DFT results

compound; space group; method; remark; volume [Å³/atom]; measured
tetragonal Hf2Au; I4/mmm; rVV10; -; 20.9; volume 20.19 Å³/atom (diffraction)
CuN3; I41/a; B3LYP; -; 24.3; -
B35 FeGe; -; rVV10; -; 14.7; FeGe (P213): volume 12.89 Å³/atom (diffraction)
monoclinic Na2CdSnS4; C2; rVV10; -; 27.0; -
AlB2-type TaB2; P6/mmm; HSEsol; -; 8.9; volume 8.81 Å³/atom (diffraction)
zircon-type YAsO4; -; GGA-PBE; -; 13.5; volume 12.40 Å³/atom (diffraction)
B1 MgS; -; r2SCAN0; -; 17.5; volume 17.61 Å³/atom (diffraction)
defect chalcopyrite ZnGa2S4; -; RPBE; -; 22.7; -
tetragonal BiOI; P4/nmm; BEEF-vdW; -; 27.4; volume 24.34 Å³/atom (295 K, diffraction)
monoclinic Sn2P2Se6; P2_1/c; vdW-DF2; it relaxed far from the starting structure; 29.9; volume 25.23 Å³/atom (diffraction)
monoclinic Cu2GeS3; -; rev-vdW-DF2; -; 18.6; -
AgBiP2S6; P-1; optB88-vdW; -; 22.4; volume 21.67 Å³/atom (293 K, diffraction)
hambergite (Be2(BO3)(OH)); -; r²SCAN; -; 8.2; volume 8.27 Å³/atom (diffraction)
β-NbPt3; -; HSE06+D3; -; 14.9; volume 15.35 Å³/atom (diffraction)
alpha-ZnMoO4; -; r²SCAN; -; 14.4; volume 14.27 Å³/atom (diffraction)
orthorhombic Ba3Er2P4S16; Pbcn; optB86b-vdW; -; 24.3; volume 24.56 Å³/atom (293 K, diffraction)
CdCl2-type FeCl2; -; r2SCANh; -; 22.6; volume 21.91 Å³/atom (diffraction)
cubic PrB6; Pm-3m; revPBE; -; 10.3; volume 10.00 Å³/atom (diffraction)
corundum-type Ti2O3; R-3c; vdW-DF3-opt2; -; 10.3; volume 10.44 Å³/atom (diffraction)
cubic K; Im-3m; r²SCAN; -; 76.4; volume 71.77 Å³/atom (66 K, diffraction)
inverse spinel MgFe2O4; Imma; r²SCAN; -; 10.4; MgFe2O4 (P4122): volume 9.98 Å³/atom (diffraction)
orthorhombic Cs2CdGe3S8; P2_12_12_1; rVV10; -; 28.2; volume 28.32 Å³/atom (293 K, diffraction)
tetragonal LaB4; P4/mbm; revTPSS; -; 11.0; volume 11.21 Å³/atom (diffraction)
pyrite-type NiS2; Pa-3; DFT-LDA; -; 13.6; volume 15.24 Å³/atom (135 K, diffraction)
GdAlO3 perovskite; Pnma; revPBE; -; 10.9; volume 10.38 Å³/atom (295 K, diffraction)
monoclinic SbTeI; C2/m; r2SCAN+D3; -; 35.8; volume 34.63 Å³/atom (diffraction)
cubic LaPdBi; F-43m; rVV10; -; 28.8; -
chalcopyrite AgInS2; I-42d; LAK; -; 26.0; volume 24.16 Å³/atom (diffraction)
BaHgSe2; Pmc21; PBE+D3; -; 30.8; volume 30.76 Å³/atom (153 K, diffraction)
Cs2Sb; Pnma; GGA-PBEsol; it relaxed far from the starting structure; 46.9; volume 46.27 Å³/atom (diffraction)
tetragonal Sm2Ti2O5S2; I4/mmm; r2SCAN+rVV10; -; 15.2; volume 15.22 Å³/atom (diffraction)
monoclinic Bi2Hg3S2Cl8; C2/m; r2SCAN0; -; 27.2; volume 26.40 Å³/atom (293 K, diffraction)